Sr2Os4GeP3 [Amm2], at 3 GPa; PBEsol; density of electronic states g(E) within roughly 0.2 eV on either side of the Fermi level 0.378 states/eV per atom
Ga5Al3P6As2 [Cm]; r²SCAN; formation energy per atom -0.58 eV per atom
Fe4CoIn2 [R-3m, rhombohedral], -0.75% strain applied along the [0001] axis; PBEsol; volume 13.3 Å³/atom
Ag5Al4 [P63/mcm, hexagonal]; r²SCAN; calculated band gap 0.00 eV
NaAgCdSeS [P3m1, trigonal], -1.5% strain applied along the [1-100] axis; PBEsol; strain-induced change in total energy 0.808 meV atom⁻¹; tension-positive uniaxial stress -0.728 GPa
permingeatite (Cu3SbSe4); r²SCAN; volume 22.7 Å³/atom; vs measured: volume = 22.59 Å³/atom (diffraction)
CrCo3 [I4/mmm, tetragonal], +1% (001) biaxial strain; MEAM (force field); strain-induced change in total energy 1.453 meV atom⁻¹; mean in-plane stress σ_∥ (positive = tensile) 2.064 GPa
Sn3CdS4 [Pm-3m], -2.4% biaxial strain in the (001) plane, other dimensions held; r²SCAN; density of electronic states g(E) within roughly 0.2 eV on either side of the Fermi level 0.131 states/eV per atom; strain-induced change in total energy 15.53 meV atom⁻¹; mean in-plane stress σ_∥ (positive = tensile) -4.512 GPa
MoTlF6 [Fm-3m]; r2SCAN-L; calculated band gap 0.00 eV
Sr3Pb3N2Bi2 [P-3m1, trigonal], at a pressure of 3 GPa; PBEsol; volume 25.2 Å³/atom
MnTiVO4 [Cm, monoclinic], under biaxial strain of +1.6% in the (010) plane, other dimensions fixed; PBEsol (remark: doubtful); strain-induced change in total energy 5.973 meV atom⁻¹
HfSnS2Te2 [Imma, orthorhombic], +2.4% (001) biaxial strain; r²SCAN; a-axis lattice constant 8.036 Å; unit cell dimension b 8.273 Å; cell parameter along the c axis 10.37 Å; mass density 5.941 g/cc; mean NN distance 2.654 Å; shortest center-to-vertex distance in the Te coordination polyhedron 2.880 Å
CrAu4 [I4/m, tetragonal]; PBEsol; formation energy per atom 0.05 eV per atom
SnTe [Pnma, orthorhombic], +0.5% strain applied along the [010] axis; r2SCAN+rVV10; longest Te–X distance (X = first-shell neighbor) 2.994 Å; ⟨ε_⊥⟩ -0.214 %
Sc2CoAl [P4/mmm, tetragonal]; MGGAC; total magnetic moment per atom 0.21 Bohr magnetons per atom
TaP [P63/mmc, hexagonal]; LDA; bulk modulus 168 GPa; vs measured: TaP (I41md): bulk modulus = 225 GPa (synchrotron XRD in a diamond anvil cell)
Y2Co4Si3P [P4mm, tetragonal]; PET-OMat-S (machine-learned potential); elastic modulus C44 109.5 GPa; Poisson's ratio (Hill) 0.238; longitudinal sound speed in the polycrystalline material 6.650 km/s; v_t (polycrystal) 3.898 km/s; θ_D from elastic constants 528.8 K
La2CuAu3Sn4 [P-4m2]; MACE-MPA-0 (machine-learned potential); formation energy per atom -0.58 eV per atom
ErSeI [Pmmn]; r2SCAN+D3(BJ) (remark: not the ground state); maximum local spin moment 2.946 Bohr magnetons
LiSeAsO [Cm, monoclinic]; r²SCAN; mean distance between the O site and its first-shell neighbors 1.704 Å
InN, +2.25% (0001) biaxial strain; LDA; strain-induced change in total energy 12.28 meV atom⁻¹; mean in-plane stress σ_∥ (positive = tensile) 5.555 GPa
Ni7Ga3 [C2/m]; MACE-MPA-0 (machine-learned potential); lowest ω_opt(Γ) (< 0 if imaginary) 90.49 cm-1
Hg2Mn6S7Se [P3m1]; MACE-MPA-0 (machine-learned potential) (remark: not the ground state); bulk modulus 41 GPa
NaRuS2 [P-3m1, trigonal]; HSE06; elastic modulus C44 29.45 GPa; Poisson's ratio (Hill) 0.336; longitudinal sound speed in the polycrystalline material 5.000 km/s; v_t (polycrystal) 2.483 km/s; θ_D from elastic constants 318.6 K
MgZnLa2Sn2 [Immm, orthorhombic]; r²SCAN; density of electronic states g(E) within roughly 0.2 eV on either side of the Fermi level 0.459 states/eV per atom; Hill shear modulus 34.11 GPa; aggregate Young's modulus Y (VRH) 84.79 GPa; Poisson's ratio (Hill) 0.243; longitudinal sound speed in the polycrystalline material 4.073 km/s; v_t (polycrystal) 2.374 km/s
VCo2PdN [P4/mmm, tetragonal]; r²SCAN; mass density 8.509 g/cc; mean NN distance 2.071 Å; a-axis lattice constant 3.810 Å; cell parameter along the c axis 3.889 Å; ⟨d_NN⟩ (V site, 2-fold coordination) 1.944 Å
MgLaPtIn3 [Pmma, orthorhombic]; PBEsol; density of electronic states g(E) within roughly 0.4 eV on either side of the Fermi level 0.368 states/eV per atom
Ga2Sb2Se3Te3 [Imm2]; HSE06 (remark: doubtful: it includes the strain energy of another functional's geometry); formation energy per atom -0.06 eV per atom
KUCuTe3 [Cmcm, orthorhombic]; PBEsol; mass density 6.563 g/cc; mean NN distance 2.818 Å; a-axis lattice constant 4.229 Å; unit cell dimension b 15.58 Å; cell parameter along the c axis 11.12 Å; mean distance between the Te site and its first-shell neighbors 2.613 Å
Sr2MnNbO6 [Fm-3m, cubic]; RPA@r2SCAN; formation energy per atom -2.91 eV per atom
La2FeGe4 [Amm2]; PBEsol; volume 21.2 Å³/atom
ScGaB2O6 [R-3, rhombohedral]; GW (G0W0@r2SCAN); calculated band gap 7.49 eV